Computed values

formula & symmetry & system & functional & remark & result & observed \\
\hline
α-aluminum fluoride & R$\bar{3}$c & - & HSE06@PBE & - & calculated widest band gap in the vicinity of the Fermi level 10.21 eV; calculated HOMO-LUMO gap 10.21 eV & band gap = 11.0 eV (approximate value) \\
zinc germanium nitride (ZnGeN$_{2}$) & R3m & Bi-for-Ge substitution (BiGe), substitution level 1/7 & PBEsol & - & lattice constant a 3.244 Å; length of lattice vector c 15.74 Å; ⟨d⟩ from the doped site to its 4 NNs 2.305 Å; atomic volume change ΔΩ/Ω$_{0}$ 3.740 % & - \\
BaAgNiP$_{2}$ & I$\bar{4}$m2 & (1 0 0) face, slab thickness = 4.1 Å & LDA & doubtful: it includes the strain energy of another functional's geometry & surface energy 0.78 J m-2 & - \\
WRe2S6 & - & sheet & PBEsol & - & WF 4.20 eV & - \\
strontium molybdenum ruthenium oxide Sr4MoRuO8 & Cmmm & - & PET-MAD-S 1.6 (machine-learned potential) & - & bulk modulus K 137 GPa & - \\
In$_{4}$PAs$_{3}$ & Amm2 & Sn-for-As substitution (SnAs) (site 2 of 2), 8.33% Sn doping & PBEsol & - & lattice constant a 4.291 Å; cell parameter along the b axis 8.527 Å; length of lattice vector c 12.21 Å; ⟨d⟩ from the doped site to its 4 NNs 2.748 Å; atomic volume change ΔΩ/Ω$_{0}$ 1.404 % & - \\
CsKPdCl4 & Imma & - & PET-OMAD-S (machine-learned potential) & - & E$_{form}$ -1.42 eV per atom & - \\
BaZnAsF & P4/nmm & neutral Zn vacancy (VZn), 32-atom supercell, referenced to the pure elements & r2SCAN+D4 & doubtful: it includes the strain energy of another functional's geometry & formation energy E$_{f}$ 1.97 eV & - \\
NbSiAs & P4/nmm & Al-for-As substitution (AlAs), substitution level 1/8 & r2SCAN & - & N(E) within ~0.4 eV of E$_{F}$ 0.247 states/eV per atom & - \\
BaTiGe & P4/nmm & In-for-Ge substitution (InGe), 25% In-doped, under -1.6% (001) epitaxial strain & r2SCAN & - & N(E) within ~0.4 eV of E$_{F}$ 1.111 states/eV per atom & - \\
CdHgSTe & P3m1 & - & PBEsol & - & lattice constant a 4.373 Å; length of lattice vector c 7.171 Å & - \\
CuBi & P6$_{3}$/mmc & (10$\bar{1}$0) face, slab thickness = 11.3 Å & PBEsol & - & N(E) within ~0.2 eV of E$_{F}$ 0.311 states/eV per atom & - \\
2H-lead iodide & - & sheet, 1 layer thick & LDA & - & calculated electronic band gap 2.37 eV & bulk PbI2 (hexagonal, P-3m1): band gap = 2.32 eV (298 K) \\
AlInBPAs$_{2}$ & C222$_{1}$ & - & PBE+D3(BJ) & doubtful: it includes the strain energy of another functional's geometry & formation energy referenced to the I$\bar{4}$m2 phases of In$_{2}$BPAs$_{2}$ and Al$_{2}$BPAs$_{2}$ 3.416 meV per atom & - \\
barium orthostannate (Ba$_{2}$SnO$_{4}$) & Pbam & - & MACE-MPA-0 (machine-learned potential) & - & cell volume per atom 17.7 Å³ per atom & Ba2SnO4 (I4/mmm): volume = 16.17 Å³/atom (diffraction) \\
HfSeS & P3m1 & Ga-for-Hf substitution (GaHf) (site 1 of 2), substitution level 1/8 & SevenNet-0+D3(BJ) (machine-learned potential) & - & substitution energy E$_{sub}$ 3.17 eV & - \\
Hf$_{3}$ZrS$_{5}$Se$_{3}$ & Pm & neutral S vacancy (VS) (site 2 of 5), supercell of 24 atoms & PBE+D3(BJ) & - & average nearest-neighbor outward relaxation at the defect site 0.059 Å; maximum host-atom displacement Δr$_{max}$ 0.065 Å & - \\
Zn$_{4}$Se$_{2}$TeS & I$\bar{4}$2m & (1 0 0) face, slab thickness = 8.5 Å & HSE06@PBE & - & electron affinity 3.77 eV & - \\
tungsten hafnium molybdenum selenide WHfMo2Se8 & Pmm2 & - & PBE+D3(BJ) & - & density 7.968 g/cm³; average nearest-neighbor distance 2.552 Å; lattice constant a 3.349 Å; cell parameter along the b axis 12.66 Å; length of lattice vector c 5.830 Å; mean interatomic distance between molybdenum and its 6 nearest neighbouring atoms 2.547 Å & - \\
LiFeAs & P4/nmm & (100) surface, 3.7 Å film & PBE & doubtful & surface energy 1.31 J m-2 & - \\
silica (SiO$_{2}$) & Cc & (0 1 0) face, slab thickness = 8.8 Å & PBE & - & electron affinity 4.95 eV & SiO2 (phase not stated): electron affinity = 0.9 eV \\
BiSbSe$_{3}$ & - & neutral antisite Sb on the Se sublattice (SbSe) (next to 3 Sb) in a sheet, +1.5% in-plane biaxial strain, 35-atom supercell, referenced to the pure elements & MACE-MPA-0 (machine-learned potential) & - & formation energy E$_{f}$ 0.87 eV & - \\
zincblende gallium phosphide & F$\bar{4}$3m & - & PBE & - & cell volume per atom 20.9 Å³ per atom & volume = 20.24 Å³/atom (diffraction) \\
MgCdF$_{4}$ & Cmmm & O-for-F substitution (OF) (4-fold site), biaxial ε$_{∥}$ = +1.5% on (010) ≡ {110}_tet, 12.5% O & HSE06@PBE & - & calculated HOMO-LUMO gap 3.420 eV; cell spin magnetic moment 1 Bohr magnetons; maximum site-projected spin moment 0.523 Bohr magnetons & - \\
In$_{2}$AlN$_{3}$ & Imm2 & (0 1 0) face, slab thickness = 10.2 Å & HSE06@PBE & - & ionization potential 5.88 eV & - \\
BaSrCl$_{4}$ & P4/mmm & (1 0 1) face, slab thickness = 12.3 Å & HSE06@PBE & - & ionization potential 8.12 eV & - \\
TaWMoN$_{3}$ & Pmn2$_{1}$ & neutral Mo vacancy (VMo), 24-atom supercell, referenced to the pure elements & PBEsol & - & formation energy E$_{f}$ -0.63 eV & - \\
antifluorite Rb2Te & Fm-3m & neutral Rb vacancy, 24-atom cell & PBEsol & - & average nearest-neighbor outward relaxation at the defect site 0.117 Å; maximum host-atom displacement Δr$_{max}$ 0.161 Å & - \\
In$_{2}$PAs & P$\bar{4}$m2 & Si-for-As substitution (SiAs), substitution level 1/8 & PW91 & - & calculated HOMO-LUMO gap 0.000 eV & - \\
Al$_{2}$NP & R$\bar{3}$m & (10$\bar{1}$0) face, slab thickness = 4.6 Å & r2SCAN & - & WF 5.00 eV & - \\
Lu$_{2}$MnS$_{4}$ & Fd$\bar{3}$m & neutral C interstitial defect (C$_{\mathrm{i}}$), 28-atom supercell, referenced to the pure elements & PET-OMat-S (machine-learned potential) & - & formation energy E$_{f}$ 3.83 eV & - \\
MnP-type nickel monosilicide & Pnma & (0 0 1) face, slab thickness = 11.3 Å & PBE & - & WF 4.46 eV & NiSi (Pnma): work function = 4.82 eV \\